Calculated properties

Within r2SCAN, BaAgSb in P63/mmc, No. 194 is found to have a shear modulus of 29 GPa and a Young's modulus of 70 GPa. Within PBEsol+DMFT at 600 K with a fixed double counting, paramagnetic, TiMnCuBe3 in R3m, No. 160 (double counting: fixed, kelvin: 600) is found to have a paramagnet's gap by DMFT of 0.0 eV, a mass enhancement by DMFT of 2.3, an electronic heat capacity coefficient γ by DMFT, per formula unit of 20.9 mJ/(mol K²), a paramagnet's largest lasting local moment along one axis by DMFT of 1.6 μB and a largest instantaneous local moment along one axis by DMFT of 2.49 μB. Within r2SCAN, KBeSb in P-6m2, No. 187 is found to have a net moment of 0.0 μB per atom. Within r²SCAN+U, CaYCrO4 in Aem2, No. 39 is found to have a volume of 12 Å³ per atom. Within r²SCAN+rVV10, vacancy-ordered double perovskite Cs2TeCl6 in Fm-3m, No. 225 is found to have a density of 3.60 g/cm³, an energy above competing phases of -107 meV/atom and a cohesive energy of 2.94 eV/atom. Measurements on it find a density of 3.51 g/cm³ (cubic). Ba2LuBiO6 in I4/m, No. 87 was studied in G0W0 from r²SCAN (with r²SCAN's spin-orbit coupling added), where its computed least direct gap by G0W0 with spin-orbit coupling equals 3.76 eV and its computed excess of the least direct gap over the band gap by G0W0 with spin-orbit coupling equals 0.16 eV. Within r2SCAN, PtHg in P4/mmm is found to have a bulk modulus of 164 GPa. Gd3Rh2IrSn3 in P-62m, No. 189 was studied in r2SCAN, where its density equals 10.55 g/cm³, its energy above competing phases equals 3 meV/atom, its cohesive energy equals 5.32 eV/atom and its states at Fermi level equals 0.53 per eV per atom. Ce2GaB9 in Cmmm, No. 65 (U: 5, valence: 3) was studied in r²SCAN+U, with Ce³⁺ and U = 5 eV, where its position of the highest filled 4f level by r2SCAN+U equals -3.7 eV and its position of the lowest empty 4f level by r2SCAN+U equals 1.9 eV. Cr(SeO3)2 in P21/c, No. 14 was studied in r²SCAN+rVV10, where its density equals 4.40 g/cm³, its energy above competing phases equals 29 meV/atom and its cohesive energy equals 4.15 eV/atom. Within r2SCAN, CeAuGe in P63mc, No. 186 is found to have a net moment of 0.0 μB per atom. Within r2SCAN, GdAu3 in Pmmn, No. 59 is found to have an energy of formation of -0.7 eV per atom. Within r²SCAN+rVV10, La2SI2 in R-3m, No. 166 is found to have a net moment of 0.0 μB per atom. Within r²SCAN+U+rVV10, Hg3MnO2F6 in R-3m, No. 166 is found to have a net moment of 0.0 μB per atom. RbAgSm2S4 in Cmcm, No. 63 was studied in PBE, where its energy of formation equals -1.6 eV per atom. Within G0W0 with the Bethe-Salpeter equation (from r²SCAN), Li3Sc3Te2O12 in R3, No. 146 (remark: estimated for the indirect exciton, with the direct one at 5.28 eV) is found to have a computed optical gap by G0W0 and the Bethe-Salpeter equation of 5.04 eV. chalcopyrite CuAlS2 was studied in r²SCAN, static, by perturbation theory, where its powder's static d equals 4.61 pm/V and its largest static d for like polarisations equals 6.29 pm/V. Within r2SCAN, AgVO3 in R-3, No. 148 is found to have a volume of 12 Å³ per atom. Experimentally, AgVO3 (C2/c) has a volume of 14.08 Å³/atom (diffraction). Within r2SCAN, CsBiP2O7 in Cm, No. 8 is found to have an electronic permittivity by r2SCAN of 2.81. Within r2SCAN, B19 MgCd is found to have a bulk modulus of 51 GPa. Cs2SeCl6 in P42/m was studied in r²SCAN+rVV10, where its energy of formation equals -1.3 eV per atom. CaP2N4 in I-4 was studied in HSE06, where its computed band gap equals 6.2 eV. Within HSE06, LiLuO2 in P21/c is found to have a computed least direct gap of 6.06 eV. AcSbAs in Cmce was studied in r²SCAN+rVV10, where its volume equals 30 Å³ per atom.